Computed values

Within rev-vdW-DF2, Al3B3N5As (P3m1, #156) is found to have a cell volume per atom of 10 Å3/atom.

Within r2SCAN meta-GGA, TiNbCuAl5 (P4/mmm, #123) is found to have a cell volume per atom of 15 Å3/atom.

Within PET-OMAD-S (machine-learned potential), Mg4IBr7 (Cm) (remark: without LO-TO splitting) is found to have a highest phonon wavenumber at q = 0 (without LO–TO splitting) of 290 cm⁻¹.

Within GFN1-xTB (tight binding), RuCo2NiSi8 (P2/m) (+0.5% biaxial strain in the (001) plane) is found to have a strain energy of 0.268 meV atom⁻¹ and an average in-plane stress (tensile positive) of 0.705 GPa.

Fe3GaC (Pm-3m, #221) (spin-unpolarized) was studied in r2SCAN meta-GGA (remark: doubtful: it includes the strain energy of another functional's geometry), where its energy relative to the ferromagnetically initialized state equals 276.2 meV per Fe atom.

Within DFT (PBEsol), SnGe (Imm2) (+1% uniaxial strain along [010]) is found to have a density of electronic states g(E) within roughly 0.2 eV on either side of the Fermi level of 0.092 states/eV per atom, a strain energy of 0.592 meV atom⁻¹ and an axial stress under uniaxial loading (tensile positive) of 0.735 GPa.

A sheet of In2TaNbP4Cl4 was studied in DFT-LDA, where its theoretical band gap Eg equals 0.4 eV.

Ti3Co3GeSi2 (P-6) (+2.4% uniaxial strain along [1-100], other dimensions held) was studied in DFT (PBE), where its density of electronic states g(E) within roughly 0.2 eV on either side of the Fermi level equals 0.800 states/eV per atom.

Within r2SCAN meta-GGA, Pd is found to have a C44 of 59.93 GPa, a Poisson's ratio (Hill) of 0.400, a vL (polycrystal) of 4.499 km s⁻¹, a transverse acoustic velocity vT in polycrystalline form of 1.834 km s⁻¹ and a Debye temperature (elastic) of 250.8 K. Experimentally, it has a C44 of 71 GPa (single crystal), a Poisson's ratio of 0.39 (polycrystal, 295 K), a longitudinal speed of sound of 4.68 km/s (polycrystal), a transverse speed of sound of 1932 m/s (polycrystal, 293 K) and a Debye temperature of 275 K.

Within DFT (PBE), VHfCN (P4/mmm, #123) is found to have a C12 of 165.9 GPa, a C13 of 110.6 GPa, a C33 of 652.5 GPa, a C44 of 164.3 GPa, a Poisson's ratio (Hill) of 0.221 and a vL (polycrystal) of 7.019 km s⁻¹.

Within DFT (PBE), Li3Pt (Fm-3m) is found to have a density of electronic states g(E) within roughly 0.2 eV on either side of the Fermi level of 0.306 states/eV per atom and a Fermi velocity averaged over the Fermi surface of 6.614 10⁵ m/s.

Mg4CuSe5 (I4/mmm) (-0.75% biaxial strain in the (001) plane) was studied in PET-OMat-S (machine-learned potential), where its cell volume per atom equals 20 Å3/atom.